vdW-DF-C09 run on Bi2 O7 Si2 (C2/m) finished: calculated bandgap = 2.20 eV
r²SCAN+rVV10 run on Mn1 Nb1 Pt14 (P4/mmm), point defect V_Pt× (site 2 of 5), 32-atom cell (remark: doubtful) finished: net spin magnetisation per cell = 9.12 Bohr magnetons
r2SCAN run on Ba2 Ir1 O4 (I4/mmm) finished: lattice parameter a = 4.025 Å, cell parameter along the c axis = 13.34 Å, D_calc = 8.154 g/cm^3, avg. NN distance rNN = 2.216 Å, mean separation ⟨d⟩ between barium and its 9 closest neighbors = 2.804 Å; vs measured: a = 4.03, c = 13.333 Å (K2NiF4-type layered perovskite, tetragonal)
PBEsol run on Mg1 O3 Zn2 (P3̄m1), point defect V_Mg×, 48-atom cell, from the pure elements finished: defect formation energy = 7.38 eV
mBJ run on lithium niobate-type magnesium titanium trioxide finished: calculated widest gap in the density of states around EF = 4.379 eV, calculated electronic gap between occupied and empty levels = 4.379 eV; vs measured: MgTiO3 (geikielite, R-3): band gap = 3.7 eV
r2SCAN run on Ta4MnSi (P4/mcc), (101) surface, 7.8 Å film finished: work function φ = 4.26 eV
vdW-DF run on perovskite caesium calcium hydride finished: direction-averaged hole mass mh (harmonic mean) = 1.060 m_0, isotropic shear modulus μ (Hill approximation) = 19.25 GPa, E_Hill = 44.81 GPa, C11 = 44.97 GPa, C12 = 10.84 GPa, C44 = 20.87 GPa
r2SCAN run on Br5 In1 Na4 (I4/m), (110) facet, 13.5 Å film finished: electron affinity (EA) = 1.43 eV
HISS run on C4 Nb2 Ti3 (C2/m), (001) facet, 6.5 Å film finished: calculated bandgap = 0.00 eV
PBEsol run on Ir4AgRh2 (Amm2) finished: V/N = 14.2 Å^3/atom
WC run on Mg1 Ni1 O7 P2 (C2) finished: maximum atom-resolved spin moment = 1.620 Bohr magnetons
HSEsol run on I2 K1 Tl1 (R3̄m), (112̄0) facet, 7.4 Å film finished: ionization potential (IP) = 5.57 eV